Calculated properties

MACE-MPA-0 (machine-learned potential) run on NiAl (space group R-3m, no. 166) finished: E_f = -0.41 eV atom⁻¹ [lab value: NiAl (CsCl type, Pm-3m): formation enthalpy = -28.3 kcal/mol, or -0.614 eV/atom (298 K)]
PBE run on hcp Re (space group P63/mmc), -0.8% uniaxial strain along [1-100] (remark: doubtful) finished: average Fermi velocity = 5.018 10⁵ m/s
r2SCAN run on MgCd6SeTe6 (space group Cm, no. 8) finished: volume = 34.1 Å3/atom
r2SCAN run on BiNaSe2 (space group R-3m, no. 166) finished: calculated min. direct gap = 1.589 eV
revPBE run on Nb2TaC3 (space group R32, no. 155), ε_[0001] = +3%, uniaxial finished: volume = 11.9 Å3/atom
r2SCAN run on AlInZn4O7 (space group P63/mmc, no. 194) finished: volume = 11.5 Å3/atom
PBEsol run on ZnCdMg2O4 (space group P4/mmm, no. 123), under biaxial strain of +1% in the (110) plane (remark: without LO-TO splitting) finished: highest-frequency Γ mode without LO–TO splitting = 551 cm⁻¹
PBE run on AlY2ScO6 (space group R3, no. 146) (remark: doubtful: it includes the strain energy of another functional's geometry) finished: E_f = -3.29 eV atom⁻¹
GFN1-xTB (tight binding) run on SnSi5Ge6 (space group P3m1, no. 156) finished: GH = 33.31 GPa, Hill-averaged Young's modulus = 86.61 GPa, elastic modulus C11 = 119.5 GPa, elastic modulus C12 = 49.91 GPa, elastic modulus C13 = 44.13 GPa, elastic modulus C33 = 134.3 GPa
PBEsol run on NiZnSn2 (space group P-3m1), at 5 GPa finished: volume strain εV = -4.886 %
WC run on HfTlCsF6 (space group P3m1, no. 156) finished: elastic modulus C13 = 23.91 GPa, elastic modulus C33 = 43.10 GPa, elastic modulus C44 = 13.22 GPa
PET-OMAD-S (machine-learned potential) run on LaCa2CP (space group P4mm, no. 99), under biaxial strain of -0.75% in the (001) plane finished: elastic strain energy = 0.602 meV per atom, average in-plane normal stress (+ tensile, − compressive) = -0.490 GPa
PBE0@PBE run on NbTaAlYO8 (space group P2, no. 3), ε_[010] = +1%, uniaxial finished: calculated min. direct gap = 6.219 eV
revTPSS run on Rb3NbO8 (space group I-42m), -0.5% biaxial strain in the (100) plane (remark: doubtful) finished: orientationally averaged effective hole mass (harmonic average) = 4.332 m₀
SevenNet-l3i5 (machine-learned potential) run on CdBaN2C2S2Cl2 (space group Pm, no. 6) finished: min. optical phonon freq. at Γ (imag. as negative) = 15.32 cm⁻¹
PBE run on Ti2Zr3HfN6 (space group P-3m1, no. 164) (remark: doubtful: it includes the strain energy of another functional's geometry) finished: E_f = -1.69 eV atom⁻¹
PBE run on LaFeNi8Ge4 (space group Fmm2) finished: volume = 13.5 Å3/atom
LAK run on Fe2PBi (space group P-6m2), at 7.5 GPa finished: density of electronic states g(E) within roughly 0.2 eV on either side of the Fermi level = 0.802 states/eV per atom, average Fermi velocity = 3.360 10⁵ m/s, spin polarization near EF = -42.33 %, largest atomic spin magnetic moment = 2.287 Bohr magnetons
PBEsol run on rock-salt BaTe, ε_[001] = +2.4%, uniaxial finished: calculated min. direct gap = 1.785 eV
PBE run on NaCu3O2 (space group R-3m) (remark: without LO-TO splitting) finished: highest-frequency Γ mode without LO–TO splitting = 612 cm⁻¹
PBE run on CrN (space group P-6m2, no. 187) finished: density of electronic states g(E) within roughly 0.2 eV on either side of the Fermi level = 0.711 states/eV per atom, average Fermi velocity = 3.287 10⁵ m/s
PBE+D3(BJ) run on MoSTe (space group P3m1, no. 156), under biaxial strain of -1% in the (0001) plane finished: lattice strain Δd/d0 of the (0001) planes = 0.439 %
PET-OMat-S (machine-learned potential) run on AlInCu2Co2 (space group P-6m2, no. 187) finished: elastic modulus C44 = 26.01 GPa
rSCAN run on SnZn3Pd3Ge (space group Pm, no. 6) finished: density of electronic states g(E) within roughly 0.2 eV on either side of the Fermi level = 0.269 states/eV per atom
WC run on Heusler SnNi2Mg finished: volume = 14.2 Å3/atom [lab value: volume = 14.17 Å³/atom (diffraction)]
PET-MAD-S 1.6 (machine-learned potential) run on wurtzite ZnO (space group P63mc), +1% uniaxial strain along [11-20] finished: volume = 11.8 Å3/atom [lab value: unstrained ZnO (P63mc): volume = 11.90 Å³/atom (293 K, diffraction)]
optB88-vdW run on MoWTe4 (space group P-6m2, no. 187), under biaxial strain of +1% in the (0001) plane finished: volume = 27.6 Å3/atom
PBE run on RuTiO4 (space group P-421m, no. 113), ε_[001] = -1%, uniaxial finished: average transverse strain = 0.364 %
PBE run on AlGaAsSb (space group R3m, no. 160) (remark: doubtful: the gap is so narrow that the bands may be inverted) finished: orientationally averaged effective hole mass (harmonic average) = 0.079 m₀
PBE run on Nb2O5 (space group Cmmm, no. 65) finished: volume = 14.1 Å3/atom [lab value: Nb2O5 (C2/c): volume = 11.91 Å³/atom (diffraction)]
WC run on VTaTi2O8 (space group Pmm2, no. 25) finished: density of electronic states g(E) within roughly 0.4 eV on either side of the Fermi level = 0.297 states/eV per atom, spin polarization near EF = 51.56 %, largest atomic spin magnetic moment = 1.278 Bohr magnetons
MACE-MPA-0 (machine-learned potential) run on Pb2MgMoO6 (space group C2/m) (remark: without LO-TO splitting) finished: highest-frequency Γ mode without LO–TO splitting = 739 cm⁻¹